Q: What does PBE give for layered hexagonal ScN?
A: The calculated band-gap energy is 0.42 eV.
Measurements on ScN (Fm-3m) find a band gap of 0.9 eV.

Task: estimate the SCAN result for Ir$_{2}$RuTiO$_{8}$ [Cmm2, #35] (+0.8% [010] uniaxial strain).
Answer: electronic density of states near the Fermi level (within about 0.4 eV) 0.455 states/eV per atom

Q: What does SevenNet-0 (machine-learned potential) give for zinc blende InP?
A: The cell volume per atom is 26.4 Å³ per atom.
Experiment gives it a volume of 25.03 Å³/atom (diffraction).

Task: estimate the SevenNet-l3i5 (machine-learned potential) result for PdPt$_{2}$Ni$_{9}$ [P4/mmm, #123].
Answer: lowest ω$_{opt}$(Γ) (< 0 if imaginary) 73.00 1/cm

Task: estimate the MS2 result for InSc$_{2}$N$_{3}$ [P$\bar{3}$m1, #164] (at 1.5 GPa).
Answer: cell volume per atom 11.8 Å³ per atom

Q: What does PBE give for Sn$_{4}$Ge$_{3}$Si$_{5}$ [Cm, #8] (at 2 GPa)?
A: The calculated band-gap energy is 0.00 eV.

Task: estimate the SevenNet-0 (machine-learned potential) result for AlGa$_{3}$S$_{6}$ [Cm, #8].
Answer: B$_{0}$ 65 GPa

Task: estimate the r2SCAN+D3(BJ) result for Re$_{2}$Mo$_{2}$SSe$_{7}$ [P3m1, #156] (at 4 GPa).
Answer: electronic density of states near the Fermi level (within about 0.4 eV) 0.530 states/eV per atom

Task: estimate the PBE result for Ca3Mg2 [P4/mbm] (remark: without LO-TO splitting).
Answer: highest Γ-point phonon frequency 213 1/cm

Task: estimate the PET-OMat-S (machine-learned potential) result for PtCoNi2Ge2Si2 [Pm] (-1.5% biaxial strain in the (010) plane).
Answer: cell volume per atom 13.5 Å³ per atom

Q: What does PET-OMat-S+D3(BJ) (machine-learned potential) give for AlB$_{3}$As$_{4}$ [Imm2, #44]?
A: The cell volume per atom is 19.9 Å³ per atom.

Q: What does PET-OMat-S (machine-learned potential) give for PbGa$_{2}$MnO$_{6}$ [R$\bar{3}$, #148] (at 3 GPa)?
A: The cell volume per atom is 12.1 Å³ per atom.

Task: estimate the r²SCAN result for BaCaTi2O6 [P4/mmm] (+4.5% biaxial strain in the (110) plane).
Answer: electron effective mass m* 0.65 mₑ

Task: estimate the r²SCAN result for wurtzite GaP [P6$_{3}$mc, #186] ((0001) biaxial strain, ε = +0.75%) (remark: without LO-TO splitting).
Answer: highest Γ-point phonon frequency 372 1/cm
Experiment gives unstrained GaP (zinc blende, F-43m) a highest zone-centre phonon of 367 cm⁻¹ (Raman spectroscopy).

Task: estimate the rev-vdW-DF2 result for Sn$_{8}$C$_{7}$Ge [P3m1, #156] ((0001) in-plane biaxial strain of +1.6%, no out-of-plane cell relaxation).
Answer: average nearest-neighbor distance ⟨d$_{NN}$⟩ 2.239 angstrom, distance from carbon to the closest atom in its first coordination shell 2.206 angstrom and distance from C to its farthest first-shell neighbor 2.247 angstrom

Task: estimate the HSE06@PBE result for GaAl$_{3}$Sb$_{4}$ [P$\bar{4}$3m, #215] ((001) in-plane biaxial strain of +2%, no out-of-plane cell relaxation).
Answer: calculated band-gap energy 0.85 eV

Q: What does PBEsol+D3(BJ) give for Ga$_{3}$InSb$_{4}$ [P3m1, #156] ((0001) biaxial strain, ε = -1.5%)?
A: The calculated band-gap energy is 0.00 eV.
As measured, unstrained Ga0.75In0.25Sb (alloy, F-43m) has a band gap of 0.5 eV (polycrystal, 300 K, electrical and optical).

Q: What does rev-vdW-DF2 give for MoWSe$_{4}$ [P$\bar{3}$m1, #164] (at 3 GPa)?
A: The direction-averaged hole mass m$_{h}$ (harmonic mean) is 0.873 mₑ.

Task: estimate the r²SCAN result for HfFe$_{2}$SrO$_{6}$ [R3, #146] ((0001) biaxial strain, ε = +1%).
Answer: a-axis lattice constant 5.434 angstrom, lattice constant c 13.95 angstrom, density ρ 6.615 g/cm3, average nearest-neighbor distance ⟨d$_{NN}$⟩ 2.019 angstrom, distance from strontium to the closest atom in its first coordination shell 2.434 angstrom and distance from Sr to its farthest first-shell neighbor 2.665 angstrom

Q: What does WC give for MoH [P4$_{2}$/mmc, #131]?
A: The electronic density of states near the Fermi level (within about 0.2 eV) is 0.563 states/eV per atom and the avg. Fermi velocity v$_{F}$ is 4.879 10⁵ m/s.

Q: What does PBE give for WAlGaO$_{6}$ [P$\bar{4}$2$_{1}$m, #113] ((001) biaxial strain, ε = +1%)?
A: The E$_{strain}$ is 1.897 meV atom⁻¹ and the ⟨σ$_{∥}$⟩ (tension positive) is 3.513 GPa.

Q: What does PET-OMAD-S (machine-learned potential) give for GaAg$_{6}$Sb [P$\bar{6}$m2, #187]?
A: The G$_{Hill}$ is 8.60 GPa, the Young's modulus E in the Hill approximation is 25.05 GPa, the elastic constant C$_{11}$ is 112.1 GPa, the elastic constant C$_{12}$ is 88.19 GPa, the elastic constant C$_{13}$ is 83.77 GPa and the elastic constant C$_{33}$ is 120.1 GPa.

Task: estimate the PBEsol+D3(BJ) result for bcc Sr ((001) biaxial strain, ε = +0.8%).
Answer: electronic density of states near the Fermi level (within about 0.2 eV) 1.134 states/eV per atom

Q: What does PET-MAD-S 1.6 (machine-learned potential) give for MoTi$_{3}$Si$_{3}$Ge [Pm, #6]?
A: The cell volume per atom is 15.1 Å³ per atom.